{"compound": "Fe2Pd8Pt", "space_group": "C2/m", "method": "EAM (force field)", "softest optical mode frequency at q = 0 (negative if unstable) [cm-1]": 88.55}
{"compound": "Na2CdBr4", "space_group": "Cmmm", "system": "-2.25% uniaxial strain along [001]", "method": "r2SCAN", "50th-percentile optical transition energy [eV]": 8.865, "ΔE vs. the undeformed cell [meV per atom]": 1.927, "applied uniaxial stress (σ > 0 for tension) [GPa]": -0.802}
{"compound": "AgCuGa2Te3Se", "space_group": "Cm", "method": "PET-MAD-S 1.6+D3(BJ) (machine-learned potential)", "cell volume per atom [Å³ per atom]": 27.0}
{"compound": "CoCl3", "space_group": "C2/m", "method": "rev-vdW-DF2", "remark": "doubtful: two programs disagree under rev-vdW-DF2", "calculated E_gap [eV]": 0.93}
{"compound": "Fr3CuAg2P2", "space_group": "C2/m", "method": "PET-MAD-S 1.6 (machine-learned potential)", "softest optical mode frequency at q = 0 (negative if unstable) [cm-1]": 29.81}
{"compound": "Pb2SnS3", "space_group": "Immm", "system": "started as Immm", "method": "r2SCAN", "cell volume per atom [Å³ per atom]": 26.0}
{"compound": "orthorhombic Ti3Sn", "method": "AM05", "DOS within ~0.2 eV of EF [states/eV per atom]": 0.950}
{"compound": "CaMnAs", "space_group": "P4/nmm", "system": "at 4.5 gigapascals", "method": "HSE06", "DOS within ~0.2 eV of EF [states/eV per atom]": 0.155, "spin polarization near EF [%]": -98.36, "highest spin moment of any atom [Bohr magnetons]": 4.194}
{"compound": "CrCo2", "space_group": "Cmcm", "system": "-1% equibiaxial strain in (001)", "method": "r2SCAN+rVV10", "cell volume per atom [Å³ per atom]": 10.1}
{"compound": "Co3CuSn4", "space_group": "P3m1", "method": "MS-B86bl", "remark": "doubtful: it includes the strain energy of another functional's geometry", "formation enthalpy [eV per atom]": 0.26}
{"compound": "C12H10CuN12", "space_group": "P-1", "system": "+1.5% equibiaxial strain in (001)", "method": "HSE06+D3(BJ)", "highest spin moment of any atom [Bohr magnetons]": 0.749}
{"compound": "ScSi2", "space_group": "P6/mmm", "method": "LDA", "cell volume per atom [Å³ per atom]": 16.0, "experiment": "volume 14.97 Å³/atom (diffraction)"}